Calculated properties

Within DFT-PBEsol, aluminum arsenide is found to have an average volume per atom of 23 Å³/atom. Experimentally, it has a volume of 22.67 Å³/atom (diffraction). Within DFT-PBEsol, trigonal AlN2Y [#156] is found to have a hole effective mass mh* harmonically averaged over directions of 1.875 m_e, a Voigt–Reuss–Hill shear modulus of 42.83 GPa, a polycrystalline Young's modulus (Hill) of 116.5 GPa, an elastic stiffness constant C11 of 201.1 GPa and an elastic stiffness constant C12 of 92.33 GPa. Within DFT-PBEsol, tetragonal IrNbRu2 [#123] is found to have an elastic-constant Debye temperature TD of 469.5 K. α-diplatinum silicide (+2.25% [100] uniaxial strain) was studied in CHGNet 0.3.0 (machine-learned potential) (remark: doubtful), where its E(ε) − E(0) equals 2.171 meV per atom and its uniaxial tensile stress (negative in compression) equals 1.739 GPa. Within revTPSS, B2NAs [P-4m2] (at 6 GPa) is found to have an average volume per atom of 9 Å³/atom. cubic Br6Cs2NaY [#225] (in the unit cell of Cs2NaYCl6) was studied in HSE06@PBE, where its computed minimum vertical band gap equals 5.492 eV. Within DFT-HSE06, cubic ordered PbTe0.25Se0.75 [#221] (remark: doubtful: it includes the strain energy of another functional's geometry) is found to have an enthalpy of mixing ΔH_mix from the Fm-3m end members PbSe and PbTe of 26.47 meV per atom. Within DFT-PBEsol, rock-salt hafnium carbide is found to have a density ρ of 12.94 g/cm³, an average nearest-neighbour interatomic distance of 2.304 Å, a cell length a of 4.607 Å and an average distance from Hf to its 6 nearest neighbors of 2.304 Å. Measurements on it find a density of 12.3 g/cm³ (rocksalt, 298 K) and a = 4.64 Å (powder, X-ray diffraction). Within DFT-PBE, tetragonal ordered SrMo0.5W0.5O4 [#82] is found to have a hole effective mass mh* harmonically averaged over directions of 2.761 m_e and an enthalpy of mixing ΔH_mix from the I41/a end members SrMoO4 and SrWO4 of 0.140 meV per atom. antiperovskite NSbSr3 [#221] (+1.6% (111) biaxial strain) was studied in DFT-HSE06, where its computed band gap equals 0.9 eV. When NSbSr3 (Pm-3m) is measured, the optical gap is 1.15 eV (at an unstated temperature, by diffuse reflectance, on a powder). B2 RuSc [#221] (+0.5% (001) biaxial strain) was studied in DFT-PBE, where its computed band gap equals 0.0 eV. Within DFT-PBEsol, Zn2SSe [P3m1] (+0.8% biaxial strain in the (0001) plane) is found to have an average volume per atom of 21 Å³/atom. tetragonal ordered In0.25Ga0.75As [#115] was studied in DFT-HSE06, where its computed minimum vertical band gap equals 0.775 eV. As measured, In0.25Ga0.75As (alloy, F-43m) has a band gap of 1.18 eV (film, strained on GaAs, optical measurement). Within TPSS, 3C-silicon carbide (-3% [001] uniaxial strain) is found to have a hole effective mass mh* harmonically averaged over directions of 0.504 m_e. Measurements on unstrained SiC (3C, F-43m) find a hole mass of 0.45 m_e. tetragonal C4Si3Ti [#115] (+1% (001) biaxial strain) was studied in GFN1-xTB (tight binding), where its hole effective mass mh* harmonically averaged over directions equals 1.300 m_e, its E(ε) − E(0) equals 2.097 meV per atom and its mean biaxial stress (tension positive) equals 2.948 GPa. Within GFN1-xTB (tight binding), B2NP [P3m1] (+1.8% shear strain between [11-20] and [1-100]) is found to have an E(ε) − E(0) of 1.587 meV per atom and a stress in shear of 3.145 GPa. orthorhombic AlCu [#51] was studied in DFT-PBEsol, where its ΔEf equals -0.2 eV per atom. Experiment gives AlCu (C2/m) a formation enthalpy of -9.8 kcal/mol (298 K). Within DFT-PBEsol, trigonal BaMg2Sb2 [#164] (at a pressure of 3 GPa) (remark: without LO-TO splitting) is found to have a highest Γ-point phonon frequency of 252 cm-1. cubic ordered Rb0.75K0.25H [#221] was studied in DFT-PBEsol, where its average volume per atom equals 25 Å³/atom. rhombohedral ordered Ga0.5Al0.5N [#160] (-0.8% (0001) biaxial strain) was studied in rev-vdW-DF2, where its hole effective mass mh* harmonically averaged over directions equals 0.502 m_e, its E(ε) − E(0) equals 2.149 meV per atom and its mean biaxial stress (tension positive) equals -3.763 GPa. orthorhombic TaW3 [#65] was studied in PET-MAD-S 1.6 (machine-learned potential), where its Voigt–Reuss–Hill shear modulus equals 101.6 GPa, its polycrystalline Young's modulus (Hill) equals 262.4 GPa, its Hill-averaged Poisson ratio equals 0.291, its longitudinal sound velocity vl (polycrystalline) equals 4.313 km s⁻¹, its polycrystalline transverse sound velocity equals 2.340 km s⁻¹ and its elastic-constant Debye temperature TD equals 306.0 K. Within EAM (force field), cubic Laves phase W2Zr (-0.5% (110) biaxial strain) is found to have an average volume per atom of 18 Å³/atom. In experiments on unstrained W2Zr (Fd-3m), the volume is 18.40 Å³/atom (diffraction). hexagonal ordered Mg0.5Zn0.5O [#187] (-2% (0001) biaxial strain) was studied in optB88-vdW, where its average volume per atom equals 11 Å³/atom. Within MACE-MPA-0 (machine-learned potential), HfRhCoAl [P4mm] is found to have a Voigt–Reuss–Hill shear modulus of 53.73 GPa, a polycrystalline Young's modulus (Hill) of 146.8 GPa, an elastic stiffness constant C11 of 233.1 GPa, an elastic stiffness constant C12 of 136.5 GPa, an elastic stiffness constant C13 of 172.7 GPa and an elastic stiffness constant C33 of 213.9 GPa.